Simulation summary

With HSE06 hybrid DFT, we obtain for Pb3Sn3S2Se4 (P-3m1) a theoretical band gap E_g of 0.25 eV.

With rVV10, we obtain for C4H4As8 (P21/c) a mean first-shell distance at the As site of 2.394 angstrom.

With MS-B86bl, we obtain for MgPt5P (P4/mmm) a V/N of 15.0 Å^3/atom.

Calculations on Sn2NiF6 (Cmce) with PBE+U yield a V/N of 15.5 Å^3/atom.

With MACE-MPA-0 (machine-learned potential), we obtain for Co5Ge2Si3 (P2/m) a lowest zone-centre optic mode frequency (negative when imaginary) of 61.63 1/cm.

Calculations on Ca3HfMoO7 (I4mm) with DFT (PBEsol) yield a V/N of 13.1 Å^3/atom.

Calculations on Mg4CdBeS6 (P2/m) with DFT (PBEsol) yield a V/N of 17.0 Å^3/atom.

Calculations on CaCu2O3 (Pmmn) (+1% (001) biaxial strain) with r2SCAN meta-GGA yield a unit cell dimension a of 4.114 angstrom, a lattice parameter b of 10.22 angstrom, a cell length c of 3.508 angstrom, a crystallographic density D_x of 4.843 g/cm3, a mean nearest-neighbour distance of 1.929 angstrom and a distance from oxygen to the closest atom in its first coordination shell of 1.855 angstrom. In the lab, CaCu2O3 (Pmmn) shows a = 9.946, b = 4.079, c = 3.46 Å (on the paper's own axes).

With evGW0@r2SCAN, we obtain for Sc2VAsO8 (Amm2) a strong optical absorption onset E_onset at 10 μm⁻¹ of 6.826 eV, a reflectivity R(λ = 589 nm) of 8.721 %, a refractive index at 589 nm of 1.838, an extinction coefficient k at 589 nm of 0.000, a refractive index at 193 nm of 2.310 and an extinction coefficient k at 193 nm of 0.012.

Calculations on Al3BNP3 (Cm) (+1% (010) biaxial strain) with DFT (PBEsol) yield a V/N of 15.8 Å^3/atom.

With DFT (PBEsol), we obtain for CoPt2Ni3 (Pmmm) (at 4 GPa) a V/N of 11.9 Å^3/atom.

With r2SCAN+rVV10, we obtain for Sn3HfSSe7 (Cm) a unit cell dimension a of 25.55 angstrom, a lattice parameter b of 3.783 angstrom, a cell length c of 6.616 angstrom, a crystallographic density D_x of 5.988 g/cm3, a mean nearest-neighbour distance of 2.663 angstrom and a β (conventional cell) of 103.8 degrees.

Calculations on PdCoNiAuIn6 (Pm) (ε_biax = +3% in the (001) plane, all other strains zero) with PET-OMat-S (machine-learned potential) yield a strain energy of 19.68 meV atom⁻¹ and an average in-plane stress (tensile positive) of 4.789 GPa.

Calculations on BeAg2GeS4 (I-4) with HSE06 hybrid DFT yield a unit cell dimension a of 5.667 angstrom, a cell length c of 9.868 angstrom, a crystallographic density D_x of 4.460 g/cm3 and a mean nearest-neighbour distance of 2.241 angstrom.

Calculations on BaAu2HfS4 (I222) with B1WC yield a theoretical band gap E_g of 2.20 eV.

With vdW-DF2, we obtain for Sn4Se5Te3 (P3m1) (remark: doubtful: it includes the strain energy of another functional's geometry) an E_form of 0.09 eV/atom.

With DFT (PBEsol), we obtain for Pt4NiCu5 (P4/mmm) (-1% (001) biaxial strain) a magnetic moment of 0.04 μ_B/atom.

With B3PW91, we obtain for In6GaN7 (R3) a theoretical min. direct gap of 1.034 eV.

With DFT-LDA, we obtain for Pb2Cu2Cr2TeS5 (Pm) a largest local magnetic moment (spin contribution) of 2.752 Bohr magnetons.

With DD-r2SCANH, we obtain for cuprite Cu2O (+2.25% shear deformation between [110] and [001]) a theoretical band gap E_g of 1.77 eV. Measurements on unstrained Cu2O (cubic, Pn-3m) find a band gap of 2.17 eV (298 K).

With rev-vdW-DF2, we obtain for NiO (I4/mmm) (up-up-down spin configuration) a largest local magnetic moment (spin contribution) of 1.399 Bohr magnetons and a relative energy E_rel (ferromagnetic start = 0) of -170.3 meV per Ni atom. As measured, NiO (rock salt, Fm-3m) has an ordered moment of 2 μB (for Ni).

Calculations on IrMn3Ag2 (Pm) with HSE06 hybrid DFT (remark: doubtful) yield an E_form of -0.09 eV/atom.

Calculations on K4CuAgSbBi (Cm) (+1.5% uniaxial strain along [001], other dimensions held) with r2SCAN meta-GGA yield a theoretical min. direct gap of 1.460 eV.

With HSE03, we obtain for HfNbSe4 (P-3m1) an electronic DOS in a window of about ±0.4 eV centered on the Fermi energy of 0.318 states/eV per atom.